Simulation summary

At the DFT-HSE06 level, Ge2PdRu [#123] shows a formation energy of -0.3 eV per atom. According to DFT-HSE06, ZrSi2 [Cmcm] has a volume of 17 A^3/atom. Experiment gives it a volume of 16.79 Å³/atom (diffraction). According to DFT (LDA), Al5As2N2P [#8] has a volume of 16 A^3/atom. According to DFT (LDA), AgGaSrZn [#160] (remark: doubtful: it includes the strain energy of another functional's geometry) has a formation energy of -0.3 eV per atom. At the DFT-HSE06 level, AgBrCl2Pb [#6] shows a theoretical energy band gap of 3.6 eV. At the DFT-r2SCAN level, AlGaInN3 [#156] shows a minimum optical phonon frequency ω_min at the Γ point (imaginary modes negative) of 90.94 cm⁻¹, a direction-averaged lattice contribution to the thermal conductivity at 300 K of 79.20 W/m-K, a 300 K lattice thermal conductivity (LTC) transverse to the c axis of 93.78 W/m-K, a lattice thermal conductivity parallel to c (300 K) of 50.04 W/m-K and an isotopically pure lattice thermal conductivity κ_pure at 300 K, averaged over x, y and z of 83.84 W/m-K. At the DFT-HSE06 level, YNiB2 [Amm2] shows a minimum optical phonon frequency ω_min at the Γ point (imaginary modes negative) of 144.4 cm⁻¹. At the DFT-HSE06 level, MnOsSi4 [#123] shows an electronic density of states near the Fermi level (within about 0.4 eV) of 0.233 states/eV per atom. At the optB88-vdW level, GaGeKS4 [#82] shows a volume of 26 A^3/atom. According to DFT-PBEsol, N4NbTi2Zr [#25] (remark: without LO-TO splitting) has a top zone-centre optical mode of 687 cm⁻¹. At the DFT-r2SCAN level, LuCdPO [R-3m] shows a minimum optical phonon frequency ω_min at the Γ point (imaginary modes negative) of 72.64 cm⁻¹. At the r2SCAN-L level, AuCu6Ge [P-6m2] (remark: doubtful: it includes the strain energy of another functional's geometry) shows a formation energy of 0.0 eV per atom. At the WC level, RuCoNiAl3 [P4mm] (+2% biaxial strain in the (110) plane, other dimensions held) shows an electronic density of states near the Fermi level (within about 0.2 eV) of 0.410 states/eV per atom. At the SevenNet-l3i5 (machine-learned potential) level, kyawthuite (BiO4Sb) shows a minimum optical phonon frequency ω_min at the Γ point (imaginary modes negative) of 74.60 cm⁻¹. At the revM11 level, ordered Cd0.75Hg0.25S [#215] shows a theoretical energy band gap of 6.1 eV. At the PET-OMAD-S (machine-learned potential) level, Cu2Ga3 [#164] (uniaxial strain ε = +0.75% along [0001]) shows a minimum optical phonon frequency ω_min at the Γ point (imaginary modes negative) of 76.69 cm⁻¹.